DFT results

r2SCAN run on Ag4Sb (space group C2/m) finished: incompressibility = 87 GPa
SCAN run on tetragonal intermetallic PtNiAl2 (space group P4/mmm, tetragonal) (remark: doubtful: it includes the strain energy of another functional's geometry) finished: formation energy from the elements = -0.97 eV/atom
r²SCAN-L run on trigonal Ba3Ta2CrO9 (barium tantalum chromium oxide) (space group P-3m1, trigonal), uniaxially strained by -1% along [0001] finished: total magnetic moment per atom = 0.13 μ_B/atom
PET-OMat-S (machine-learned potential) run on orthorhombic ordered Mg0.75Hg0.25Te0.25Se0.75 (space group Imm2, orthorhombic) finished: GH = 14.00 GPa, Young's modulus E in the Hill approximation = 37.67 GPa, highest Γ-point phonon frequency of the simulation cell = 291.9 1/cm, total energy with respect to the R3m-ordered phase = 2.946 meV atom⁻¹, Poisson's ratio νH in the Hill approximation = 0.345, polycrystalline longitudinal elastic wave velocity vl = 3.634 km/s
HSE06 run on monoclinic Ge5S6Sn (space group P2/m, monoclinic) finished: computed band gap = 0.00 eV
PBEsol run on tetragonal ordered CaMg0.5Hg0.5As2 (space group I-4m2, tetragonal) finished: formation energy from the elements = -0.66 eV/atom
PBEsol run on DyCuPb (space group F-43m) finished: a = 6.499 Å, D_calc = 10.48 g/cm3, ⟨dNN⟩ = 2.814 Å
PET-OMat-S (machine-learned potential) run on cubic intermetallic MnIr3Ga4 (space group Im-3m, cubic) (remark: not the ground state) finished: incompressibility = 166 GPa
HSEsol run on cubic intermetallic Mg7Sn (space group Fm-3m, cubic), +3% (001) biaxial strain finished: computed band gap = 0.00 eV
PBEsol run on cubic intermetallic TaTi2 (space group Fd-3m, cubic) finished: total magnetic moment per atom = 0.49 μ_B/atom
optB88-vdW run on triclinic MoNbPt2Si6W (space group P1, triclinic), P1 site ordering, fraction of unlike pairs = 100% (remark: doubtful: it includes the strain energy of another functional's geometry) finished: total energy with respect to the Cm-ordered phase = 0.822 meV atom⁻¹
HSE06 run on monoclinic LaYTa2O8 (lanthanum yttrium tantalum oxide) (space group P2, monoclinic), shear strain of +3.6% between the [010] and [001] directions finished: computed Eg^dir = 5.816 eV, energy relative to the unstrained structure = 3.208 meV atom⁻¹, τ_shear = 2.200 GPa
PBEsol run on tetragonal CoZr4N5 (cobalt zirconium nitride) (space group I4/m, tetragonal), ferromagnetic (110) planes stacked antiferromagnetically finished: D(E) averaged from about 0.4 eV below to about 0.4 eV above EF = 0.351 states/eV per atom, maximum spin magnetic moment on a single atom = 2.016 μB, energy difference ΔE relative to the calculation started from ferromagnetic (FM) order = 29.55 meV per Co atom
TASK run on tetragonal ordered Si0.75Ge0.25O2 (space group I-42m, tetragonal) finished: hole effective mass mh* harmonically averaged over directions = 2.664 m0
PBEsol+DMFT run on trigonal intermetallic Co3AuAl4 (space group P3m1, trigonal) finished: largest persistent d-electron local moment in the paramagnet = 0.702 μB, largest instantaneous d-electron local moment = 1.559 μB, ratio of the quasiparticle effective mass to the band mass = 1.998
r2SCAN run on TaNbAsP (space group Cm) finished: formation energy from the elements = -0.88 eV/atom
rev-vdW-DF2 run on monoclinic ZrSe3 (zirconium selenide) (space group P21/m, monoclinic), shear strain of +2.25% between the [010] and [100] directions finished: energy relative to the unstrained structure = 0.897 meV atom⁻¹, τ_shear = 0.526 GPa
LDA run on YNi7Al4 (space group Pm) finished: D(E) averaged from about 0.4 eV below to about 0.4 eV above EF = 0.493 states/eV per atom
r2SCAN run on trigonal In2Sb7 (indium antimonide) (space group P-31m, trigonal) finished: computed band gap = 0.00 eV
MACE-MPA-0 (machine-learned potential) run on orthorhombic intermetallic Ni3Cu3Ga2 (space group Pmmm, orthorhombic) finished: lowest optical phonon frequency at Γ (imaginary shown as negative) = 115.1 1/cm
PBEsol run on monoclinic SbSc4SnTe2 (space group P2/m, monoclinic) finished: formation energy from the elements = -1.03 eV/atom
PET-OMat-S (machine-learned potential) run on tetragonal intermetallic Ir4Zn5 (space group I4/mmm, tetragonal) finished: mean atomic volume = 14.4 Å³/atom
vdW-DF-cx run on hexagonal intermetallic LaCu3Al2 (space group P6/mmm, hexagonal) finished: formation energy from the elements = -0.28 eV/atom
r²SCAN+D3(BJ) run on trigonal Pt3S4Se4Ti (space group P3m1, trigonal), P = 1 GPa finished: mean atomic volume = 19.7 Å³/atom
SCAN+rVV10 run on FeNiTi2O6 (space group R3) finished: maximum spin magnetic moment on a single atom = 3.680 μB
SevenNet-l3i5 (machine-learned potential) run on alpha-AgGaO2, (0001) in-plane biaxial strain of +2.25%, no out-of-plane cell relaxation finished: energy relative to the unstrained structure = 10.51 meV atom⁻¹, average in-plane normal stress (+ tensile, − compressive) = 5.659 GPa
TPSS run on monoclinic Al2O4Sr finished: computed band gap = 4.43 eV [measured: optical gap 6.5 eV (onset of fundamental absorption in VUV spectra)]
PBEsol run on monoclinic GeS4Sc2 (space group C2/m, monoclinic) finished: computed Eg^dir = 0.919 eV
HSE06 run on cubic CsH (cesium hydride) (space group Pm-3m, cubic), +3% (111) biaxial strain finished: computed Eg^dir = 3.533 eV [measured: CsH (Fm-3m): band gap 4.4 eV (at zero pressure)]
PET-OMat-S (machine-learned potential) run on tetragonal intermetallic Ta4AlW5 (space group P4/mmm, tetragonal) finished: formation energy from the elements = -0.03 eV/atom
MGGAC run on monoclinic intermetallic Sr4Ni3PdIn4 (space group Pm, monoclinic), +2% (010) biaxial strain finished: D(E) averaged from about 0.4 eV below to about 0.4 eV above EF = 0.591 states/eV per atom
PBEsol run on trigonal Sc2In3AlN6 (scandium indium aluminum nitride) (space group P3m1, trigonal) finished: incompressibility = 201 GPa